DFT results

revTPSS predicts that Cs2Ba3(P2O7)2 [P212121] has a lattice constant a of 9.017 Å, a lattice constant b of 9.752 Å and a lattice constant c of 18.869 Å. Experimentally, it has a = 9.017, b = 9.606, c = 18.689 Å (296 K, diffraction, on the paper's own axes).
BEEF-vdW gives xenotime YPO₄ a lattice constant a of 6.985 Å and a lattice constant c of 6.071 Å. Measurements on it find a = 6.885, c = 5.982 Å.
rev-vdW-DF2 predicts that CsErZnTe₃ [Cmcm] has a lattice constant a of 4.362 Å, a lattice constant b of 16.728 Å and a lattice constant c of 11.539 Å. In the lab, it shows a = 4.36, b = 16.706, c = 11.534 Å (153 K, diffraction, on the paper's own axes).
MS2 gives CsInTe2 [C2/c] a lattice constant a of 12.483 Å, a lattice constant b of 12.483 Å, a lattice constant c of 18.278 Å and a cell angle β of 99.72 degrees.
DFT (r2SCAN) gives ErFeO₃ [Pnma] a lattice constant a of 5.574 Å, a lattice constant b of 7.556 Å and a lattice constant c of 5.212 Å. As measured, it has a = 5.252, b = 5.576, c = 7.579 Å (orthorhombic distorted perovskite, Pbnm setting, diffraction, on the paper's own axes).
revPBE predicts that Li₂Mo₂O₅(SeO₃)₂ [Pmn2₁] has a lattice constant a of 8.539 Å, a lattice constant b of 17.387 Å and a lattice constant c of 20.113 Å.
DFT (PBEsol) predicts that powellite (CaMoO₄) has a lattice constant a of 5.205 Å and a lattice constant c of 11.307 Å. Experiment gives it a = 5.226, c = 11.43 Å (scheelite, 298 K, X-ray diffraction).
revPBE predicts that cubic perovskite KNiF₃ has a lattice constant a of 4.124 Å. When it is measured, a = 4.013 Å (perovskite, 298 K, X-ray powder diffraction).
DFT (PBE) gives ZrI₃ [Pmmn] a lattice constant a of 6.681 Å, a lattice constant b of 14.124 Å and a lattice constant c of 8.194 Å. In the lab, it shows a = 6.679, b = 12.594, c = 7.292 Å (293 K, diffraction, on the paper's own axes).
LAK predicts that cubic Ag₂WO₄ has a lattice constant a of 9.479 Å. Experimentally, it has a = 9.335 Å (powder X-ray diffraction).
LAK predicts that zinc-blende AlSb has a lattice constant a of 6.272 Å. Experimentally, it has a = 6.136 Å (sphalerite, 298 K).
hybrid DFT (HSE06) gives schafarzikite (FeSb₂O₄) a lattice constant a of 8.712 Å and a lattice constant c of 5.921 Å. As measured, it has a = 8.59, c = 5.92 Å (schafarzikite).